Relaxed structures from a DFT study of Si on N's site in InN (P63mc)

They can include metastable forms and reference structures, such as a clean host or a free molecule. Learned potentials proposed many of the starting structures, and made any amorphous part.

A periodic cell (In36N35Si, charge +4, net moment 1 μB), relaxed in DD-RSH-CAM with forces of up to 0.12 eV/Å left:
72
Lattice="10.6423 0 0 5.3212 9.2165 0 0 0 11.4437" pbc="T T T"
N 8.903 1.009 0.023
Si 8.543 0.772 1.712
N 14.061 8.293 2.024
N 7.22 1.843 2.067
N 3.666 2.091 2.129
N 5.372 5.133 2.123
N 12.467 5.151 2.148
N 7.077 8.209 2.145
N 10.596 8.171 2.12
N 8.898 5.081 2.155
In 5.39 0.964 2.837
In 3.596 4.136 2.844
In 7.139 4.061 2.809
In 8.854 7.133 2.837
In 5.296 7.198 2.795
In 12.367 7.199 2.829
In 2.099 0.937 2.861
In 10.714 4.236 2.9
In 9.95 1.48 3.693
N 5.312 7.198 4.945
N 5.341 1.042 4.984
N 1.677 1.087 4.997
N 3.564 4.125 4.992
N 7.117 4.102 4.955
N 8.855 7.2 4.986
N 12.428 7.231 4.98
N 10.675 4.133 5.093
N 9.051 1.143 5.59
In 3.592 2.096 5.675
In 7.067 2.107 5.696
In 5.345 5.139 5.653
In 8.857 5.16 5.696
In 12.479 5.2 5.694
In 7.079 8.204 5.676
In 10.63 8.208 5.688
In 14.207 8.153 5.709
In 10.916 2.302 6.173
N 3.541 2.061 7.827
N 5.324 5.119 7.817
N 12.434 5.128 7.846
N 7.092 8.194 7.83
N 10.627 8.196 7.84
N 7.051 2.085 7.892
N 8.852 5.143 7.851
N 14.195 8.142 7.904
In 8.844 1.014 8.049
N 10.682 2.089 8.314
In 5.301 1.011 8.516
In 3.558 4.11 8.537
In 7.09 4.141 8.536
In 5.358 7.14 8.523
In 8.861 7.181 8.542
In 12.38 7.169 8.525
In 1.907 0.946 8.606
In 10.637 4.288 8.617
N 5.304 1.01 10.681
N 3.559 4.106 10.709
N 7.119 4.132 10.708
N 5.38 7.144 10.691
N 12.374 7.143 10.683
N 8.868 7.17 10.713
N 1.823 1.001 10.77
N 10.642 4.151 10.77
In 10.663 2.063 10.88
In 14.201 8.012 11.23
In 6.99 2.123 11.262
In 3.575 2.079 11.397
In 5.332 5.112 11.399
In 8.87 5.148 11.438
In 12.443 5.118 11.425
In 7.114 8.175 11.421
In 10.63 8.188 11.396

A periodic cell (In36N35Si, charge +3), relaxed in DD-RSH-CAM with forces of up to 0.18 eV/Å left:
72
Lattice="10.6423 0 0 5.3212 9.2165 0 0 0 11.4437" pbc="T T T"
In 8.872 5.148 0.007
N 8.911 0.981 0.084
Si 8.498 0.677 1.757
N 13.977 8.163 1.937
N 7.166 1.792 2.037
N 3.653 2.089 2.131
N 5.378 5.133 2.127
N 12.457 5.124 2.146
N 10.559 8.153 2.129
N 8.911 5.06 2.162
N 7.043 8.251 2.159
In 5.351 0.951 2.839
In 7.144 4.047 2.8
In 3.592 4.134 2.837
In 8.815 7.12 2.836
In 12.318 7.144 2.829
In 5.257 7.214 2.775
In 2.008 1.025 2.883
In 10.744 4.08 2.877
In 9.824 1.445 3.627
N 5.319 7.218 4.934
N 5.359 1.047 4.99
N 1.77 1.084 5.032
N 3.581 4.135 4.993
N 7.132 4.113 4.952
N 8.852 7.205 4.989
N 12.434 7.252 4.982
N 10.704 4.211 5.085
N 9.057 1.17 5.608
In 5.359 5.156 5.641
In 3.625 2.105 5.698
In 7.069 2.122 5.702
In 8.883 5.17 5.699
In 12.497 5.224 5.699
In 7.092 8.22 5.684
In 10.628 8.212 5.683
In 14.214 8.172 5.698
In 10.957 2.334 6.054
N 5.342 5.13 7.809
N 7.103 8.218 7.843
N 10.625 8.204 7.835
N 3.562 2.072 7.851
N 7.07 2.088 7.898
N 8.87 5.147 7.864
N 12.449 5.138 7.854
N 14.204 8.163 7.897
In 8.903 1.052 8.006
N 10.731 2.123 8.169
In 5.315 1.014 8.524
In 3.573 4.124 8.54
In 7.104 4.145 8.54
In 5.367 7.154 8.515
In 12.38 7.18 8.508
In 1.88 0.991 8.607
In 10.657 4.249 8.614
In 8.864 7.187 8.554
N 5.307 1.004 10.682
N 3.564 4.109 10.713
N 7.125 4.122 10.71
N 5.387 7.139 10.679
N 12.351 7.133 10.654
N 8.857 7.174 10.725
N 1.809 1.02 10.774
N 10.641 4.138 10.77
In 10.682 2.082 11.138
In 14.19 7.985 11.202
In 7.004 2.109 11.274
In 3.582 2.078 11.407
In 5.342 5.11 11.403
In 12.442 5.121 11.432
In 7.106 8.19 11.435
In 10.627 8.185 11.408

A periodic cell (In36N35Si, charge +2, net moment 1 μB), relaxed in DD-RSH-CAM with forces of up to 0.30 eV/Å left:
72
Lattice="10.6423 0 0 5.3212 9.2165 0 0 0 11.4437" pbc="T T T"
N 7.137 8.136 2.025
N 14.152 8.179 2.035
N 3.498 2.05 2.133
N 7.097 2.063 2.129
N 5.303 5.104 2.132
N 8.864 5.13 2.132
N 12.395 5.126 2.137
N 10.641 8.217 2.131
In 1.722 0.98 2.58
In 8.902 1.031 2.58
In 5.318 7.175 2.617
In 10.62 4.057 2.729
In 5.306 1.029 2.806
In 3.514 4.107 2.804
In 7.102 4.118 2.796
In 8.882 7.173 2.786
In 12.403 7.181 2.784
Si 10.673 0.176 4.414
N 10.639 4.173 4.915
N 5.325 7.673 4.868
N 1.52 0.946 5.036
N 9.153 0.944 4.977
N 5.319 1.05 4.978
N 3.527 4.113 4.976
N 7.111 4.117 4.968
N 8.898 7.186 4.964
N 12.391 7.191 4.959
In 3.538 2.066 5.679
In 7.1 2.07 5.665
In 5.319 5.051 5.678
In 8.874 5.16 5.669
In 12.407 5.165 5.669
In 10.645 8.217 5.685
In 10.644 2.363 5.943
In 7.27 8.117 5.881
In 14.027 8.128 5.86
N 3.524 2.059 7.826
N 7.102 2.061 7.811
N 5.312 5.147 7.805
N 8.866 5.142 7.827
N 12.405 5.144 7.828
N 10.638 8.22 7.836
N 10.635 2.113 8.007
N 7.107 8.201 7.97
N 14.169 8.207 7.951
In 5.314 1.044 8.528
In 3.526 4.117 8.526
In 7.099 4.118 8.523
In 1.776 1.054 8.601
In 8.845 1.057 8.589
In 10.634 4.191 8.617
In 5.313 7.161 8.574
In 8.911 7.165 8.584
In 12.369 7.17 8.581
N 5.312 1.052 10.698
N 8.864 1.063 10.748
N 3.536 4.119 10.693
N 7.091 4.123 10.689
N 10.637 4.159 10.746
N 5.316 7.166 10.718
N 8.9 7.178 10.715
N 12.39 7.183 10.717
N 1.75 1.06 10.772
In 7.115 8.183 11.319
In 14.17 8.198 11.32
In 3.552 2.083 11.378
In 7.071 2.087 11.375
In 10.623 2.127 11.407
In 5.314 5.116 11.381
In 8.849 5.151 11.414
In 12.424 5.151 11.413
In 10.642 8.227 11.407

A periodic cell (In36N35Si, charge +4, atomic moments summing to 0.7 μB), relaxed in r2SCAN with forces of up to 0.15 eV/Å left:
72
Lattice="10.6423 0 0 5.3212 9.2165 0 0 0 11.4437" pbc="T T T"
N 8.888 0.99 0.005
Si 8.531 0.746 1.697
N 14.042 8.262 2.003
N 7.207 1.828 2.06
N 3.643 2.084 2.138
N 5.367 5.13 2.123
N 10.588 8.166 2.128
N 8.899 5.071 2.157
N 12.456 5.135 2.15
N 7.063 8.216 2.151
In 5.373 0.963 2.843
In 3.59 4.13 2.845
In 7.13 4.055 2.805
In 8.841 7.127 2.837
In 5.282 7.197 2.788
In 12.355 7.181 2.836
In 2.05 0.955 2.894
In 10.713 4.193 2.913
In 9.895 1.532 3.614
N 5.32 7.204 4.939
N 5.353 1.043 4.988
N 1.74 1.085 5.035
N 3.571 4.128 4.993
N 7.125 4.106 4.952
N 8.858 7.202 4.987
N 12.433 7.242 4.982
N 10.691 4.173 5.109
N 9.065 1.159 5.55
In 5.351 5.146 5.646
In 3.617 2.103 5.694
In 7.076 2.109 5.693
In 8.862 5.168 5.702
In 12.498 5.215 5.705
In 7.087 8.206 5.685
In 10.632 8.211 5.69
In 14.216 8.172 5.69
In 10.938 2.301 6.13
N 3.555 2.068 7.843
N 5.328 5.12 7.81
N 7.099 8.196 7.836
N 10.627 8.197 7.842
N 7.058 2.087 7.892
N 8.856 5.146 7.857
N 12.445 5.133 7.854
N 14.2 8.149 7.893
In 8.862 1.025 8.062
N 10.7 2.098 8.279
In 5.307 1.01 8.523
In 3.566 4.114 8.548
In 7.093 4.144 8.537
In 5.361 7.142 8.515
In 12.382 7.175 8.521
In 1.907 0.956 8.602
In 10.646 4.28 8.609
In 8.864 7.182 8.555
N 5.294 1.004 10.688
N 3.558 4.102 10.718
N 7.12 4.138 10.707
N 5.39 7.137 10.683
N 12.36 7.132 10.68
N 8.867 7.171 10.722
N 1.815 0.999 10.772
N 10.636 4.142 10.771
In 10.655 2.057 10.922
In 6.982 2.127 11.25
In 14.201 7.988 11.206
In 3.565 2.074 11.411
In 5.332 5.109 11.402
In 8.871 5.149 11.442
In 12.437 5.108 11.43
In 7.114 8.177 11.43
In 10.628 8.186 11.408
